Simulation summary

SrHfAu2 (P4/mmm) by DFT-r2SCAN → average volume per atom 23.1 Å³ per atom
TiS2 (Pca21) by MACE-MPA-0 (machine-learned potential) → average volume per atom 17.2 Å³ per atom [expt.: TiS2 (C2/m): volume = 39.12 Å³/atom (diffraction)]
Cd2SrS3 (Immm) by DFT-PBEsol → average volume per atom 21.9 Å³ per atom
wurtzite GaAs (P6_3mc), -1% (11-20) biaxial strain by PET-OMAD-S (machine-learned potential) → orientation-averaged phonon thermal conductivity at 300 K 28.20 W/(m K), phonon thermal conductivity perpendicular to the c-axis at 300 K 28.27 W/(m K), c-axis phonon thermal conductivity κ_ph at T = 300 K 28.05 W/(m K), isotropic average of the lattice thermal conductivity tensor at 300 K in the absence of isotopic disorder 28.63 W/(m K) [expt.: unstrained GaAs (F-43m): thermal conductivity = 0.46 W/(cm K) (300 K), thermal conductivity = 0.46 W/(cm K) (high resistivity), thermal conductivity = 0.455 W/(cm K)]
BaPdO3 (P6_3/mmc) by DFT (LDA) → theoretical smallest direct gap 1.655 eV
TiMoAu (P4/nmm), keeping the TiNbAu lattice by DFT (LDA) → N(E) within ~0.2 eV of E_F 0.589 states/eV per atom
Mg6ZrO8 (Fm-3m) by RPA@r²SCAN → heat of formation -3.05 eV per atom
Mo6AlSi (Pm-3) by PET-MAD-S 1.6 (machine-learned potential) → average volume per atom 14.9 Å³ per atom
Fe3GaSi2 (P6/mmm), +0.8% (0001) biaxial strain by HSE03 → N(E) within ~0.4 eV of E_F 0.312 states/eV per atom, maximum site-projected spin moment 2.647 μ_B, energy difference ΔE with respect to the unstrained lattice 1.820 meV atom⁻¹, mean biaxial stress (tension positive) 2.394 GPa
Sn4HgSeTe4 (R3m) by DFT-PBEsol (remark: without LO-TO splitting) → highest phonon wavenumber at q = 0 (without LO–TO splitting) 133 1/cm
Fr2CsH3 (I4/mmm), keeping the Fr2RbH3 lattice by DD-r²SCANH → theoretical band gap E_g 4.09 eV
AgInSe2 (R-3m), +0.75% (11-20) biaxial strain by TM → N(E) within ~0.2 eV of E_F 0.256 states/eV per atom, mean carrier speed at the Fermi energy 3.549 10⁵ m/s
Y2AgF8 (C2/m), keeping the La2AgF8 lattice by DFT-PBEsol → lowest optical-branch frequency at the BZ center (negative for an imaginary mode) 53.76 1/cm
WZ InP, +0.75% strain applied along the [1-100] axis by DFT-HSE06 → theoretical smallest direct gap 1.436 eV, energy difference ΔE with respect to the unstrained lattice 0.387 meV atom⁻¹, uniaxial normal stress (compression negative) 0.715 GPa [expt.: InP (P63mc): band gap = 1.42 eV (nanostructure, 300 K, photoluminescence)]
VPdSi (P63/mmc) by DFT-PBEsol → N(E) within ~0.2 eV of E_F 1.004 states/eV per atom, spin polarization near the Fermi level 19.19 %, maximum site-projected spin moment 0.349 μ_B
Rh3Zn (Pmmm) by DFT-HSE06 → theoretical band gap E_g 0.00 eV